Calculated properties

| formula | symmetry | method | compression modulus [GPa] | experimental value |
|---|---|---|---|---|
| CsRu$_{2}$P$_{2}$ | I4/mmm | r2SCAN | 58 | - |
| SrYSc4Ga2Si2S2 | Pmmn | PBEsol | 86 | - |
| Cu$_{3}$GeTa$_{3}$O$_{11}$ | R$\bar{3}$c | r2SCAN+U | 221 | - |
| clinopyroxene CaNiGe$_{2}$O$_{6}$ | - | r2SCAN+U | 114 | - |
| Mg$_{7}$Pt$_{23}$Au$_{4}$ | Cmmm | r2SCAN | 201 | - |
| CsFeO$_{2}$ | P2$_{1}$3 | PBEsol | 64 | - |
| Sc$_{3}$Ru$_{4}$Al$_{12}$ | P6$_{3}$/mmc | r2SCAN | 135 | - |
| Ni$_{4}$In$_{2}$RhSbO$_{12}$ | R3 | r2SCAN+U | 176 | - |
| HgSn$_{13}$Se$_{26}$ | R$\bar{3}$ | r2SCAN+rVV10 | 32 | - |
| RbSc15O4 | P-6m2 | r2SCAN | 74 | - |
| Mo$_{2}$B$_{9}$P$_{13}$ | R3m | r2SCAN | 164 | - |
| Ti$_{2}$Ni$_{4}$Pd$_{5}$Al | P4/mmm | r2SCAN | 199 | - |
| Ni$_{7}$Cu$_{4}$Si | Pmmm | r2SCAN | 206 | - |
| potassium osmate(VI) (K$_{2}$OsO$_{4}$) | I4/mmm | r2SCAN | 88 | - |
| K$_{8}$Hg$_{2}$In$_{5}$VTe$_{16}$ | Cmm2 | r2SCAN+rVV10 | 22 | - |
| Mn$_{2}$GeO$_{6}$ | Pmma | r2SCAN | 255 | - |
| Zr$_{13}$Nb$_{3}$N$_{16}$ | P$\bar{6}$m2 | r2SCAN | 261 | - |
| ordered Ga$_{0.25}$Al$_{0.75}$Sb$_{0.75}$As$_{0.25}$ | Pmn2$_{1}$ | r2SCAN+rVV10 | 61 | - |
| MnFeCo$_{2}$Si$_{6}$ | Immm | r2SCAN | 200 | - |
| LaCu$_{3}$Ti$_{4}$O$_{12}$ | Im$\bar{3}$ | r2SCAN+U | 222 | - |
| Ba$_{4}$Sc$_{7}$HfZr$_{4}$AsS$_{23}$ | P1 | r2SCAN+rVV10 | 46 | - |
| Ra$_{2}$PO$_{2}$N$_{2}$H | P2$_{1}$2$_{1}$2$_{1}$ | r2SCAN+D4 | 73 | - |
| LiBeAl$_{3}$Si$_{33}$C$_{36}$ | Cm | r2SCAN | 220 | - |
| BaBi2Ru8O24 | R-3 | r2SCAN+rVV10 | 87 | - |
| Mn$_{2}$FeRh$_{4}$Sn | Pmmn | r2SCAN | 196 | - |
| GdCd$_{7}$Zn$_{8}$AsTe$_{7}$Se$_{8}$ | R3m | r2SCAN+rVV10 | 53 | - |
| Mg$_{3}$Cr$_{2}$F$_{12}$ | P$\bar{4}$2$_{1}$m | r2SCAN | 85 | - |
| ZnMoN$_{2}$ | P6$_{3}$mc | r2SCAN | 256 | - |
| dilithium peroxide (Li$_{2}$O$_{2}$) | P$\bar{6}$2m | r2SCAN | 82 | Li2O2 (P63/mmc): bulk modulus = 94.77 GPa (powder, synchrotron XRD in a diamond anvil cell to 57 GPa) |
| Mn$_{4}$Sb$_{2}$O$_{9}$ | P3c1 | r2SCAN+U | 159 | - |
| W$_{2}$Ru$_{5}$BeB$_{2}$ | P4/mbm | r2SCAN | 311 | - |
| InV$_{5}$O$_{8}$ | C2/m | r2SCAN | 43 | - |